## RbAuF6 (rubidium gold fluoride) [P42/mcm]
r2SCAN meta-GGA results
volume: 18.2 Å³ per atom

## LiLuO2 (lithium lutetium oxide) [R-3m]
r2SCAN meta-GGA results
heat of formation: -3.11 eV atom⁻¹

## ScPtGe [Pnma]
the learned potential PET-MAD, at its own relaxed structure and not DFT's results
volume V after geometry optimisation with a machine-learned force field: 17.49 Å³ per atom
MLIP formation energy (MLIP-relaxed structures): -1.135 eV atom⁻¹
ML-potential decomposition energy (negative if stable, all structures relaxed with the same potential): 32 meV per atom

## RbCoCrF6 (rubidium cobalt chromium fluoride) [F-43m]
r2SCAN meta-GGA results
heat of formation: -2.80 eV atom⁻¹

## K2FeO3F [P-3m1]
r2SCAN meta-GGA results
remark: the magnetic order is undecided
largest atom-resolved magnetic moment: 2.07 Bohr magnetons
magnetization: 0.00 T
FM stabilisation energy against the most favourable competing order: 0.0 meV per magnetic atom

## Fe2GaMoO6 (iron gallium molybdenum oxide) [R3]
HSE06 hybrid DFT results
magnetic moment per atom: 0.70 μ_B/atom

## K3LuCl6 (potassium lutetium chloride) [R-3]
DFT (PBE) results
volume: 34.7 Å³ per atom

## Lu3Co14Pd11 intermetallic [P4/mmm]
DFT (PBEsol) results
remark: the magnetic order is undecided
largest atom-resolved magnetic moment: 1.89 Bohr magnetons
magnetization: 0.79 T
absolute value of the spin polarization at E_F: 66 %
FM stabilisation energy against the most favourable competing order: 0.0 meV per magnetic atom

## HgO2 (mercury oxide) [C2/m]
r2SCAN+rVV10 results
volume: 14.2 Å³ per atom
experimental value: HgO2 (Pbca): volume = 14.62 Å³/atom (diffraction)

## BaV6O11 (barium vanadium oxide) [P63/mmc]
r2SCAN meta-GGA results
volume: 10.7 Å³ per atom

## (C2NCl3)2(Cl2) [C2/m]
r2SCAN+D4 results
volume: 25.2 Å³ per atom

## Sr2NiFeO6 (strontium nickel iron oxide) [Fm-3m]
r2SCAN meta-GGA results
magnetic moment per atom: 0.44 μ_B/atom
experimental value: SrFe0.5Ni0.5O3 (alloy, Pm-3m): saturation moment per atom = 0.36 μB (5 K, SQUID magnetometry)

## RbAcS2 (rubidium actinium sulfide) [P63/mmc]
HSE06 hybrid DFT results
magnetic moment per atom: 0.00 μ_B/atom

## Lu2O2(CN2) [P-3m1]
DFT (PBE) results
heat of formation: -2.10 eV atom⁻¹

## CaI2 [P-3m1]
vdW-DF3-opt2 results
magnetic moment per atom: 0.00 μ_B/atom

## K4RhO5 [I4]
HSE06 hybrid DFT results
magnetic moment per atom: 0.00 μ_B/atom

## CsWF4 (cesium tungsten fluoride) [P4/mmm]
r2SCAN+U results
heat of formation: -2.71 eV atom⁻¹

## NaCuFe2O4 (sodium copper iron oxide) [P21]
r2SCAN meta-GGA results
heat of formation: -1.45 eV atom⁻¹

## ZrPtH (zirconium platinum hydride) [Cmcm]
r2SCAN meta-GGA results
heat of formation: -0.80 eV atom⁻¹

## CuCd2InSe4 [I-42m]
r2SCAN meta-GGA results
mass per unit volume: 5.60 g/cm³
energy relative to competing phases: 9 meV per atom
cohesive energy E_c: 2.97 eV atom⁻¹

## β-Mg2P2O7 [C2/m]
DFT (PBE) results
volume: 11.1 Å³ per atom
experimental value: volume = 10.69 Å³/atom (diffraction)

## NaBaPdH3 (sodium barium palladium hydride) [P63/mmc]
DD-r2SCANH with spin-orbit coupling results
DD-r2SCANH minimum direct gap minus fundamental gap: 0.40 eV

## NaTlSn2 intermetallic [I4/mmm]
r2SCAN meta-GGA results
magnetic moment per atom: 0.00 μ_B/atom

## FeSc2CrN4 (iron scandium chromium nitride) [Fmmm]
HSE06+D3 results
magnetic moment per atom: 0.00 μ_B/atom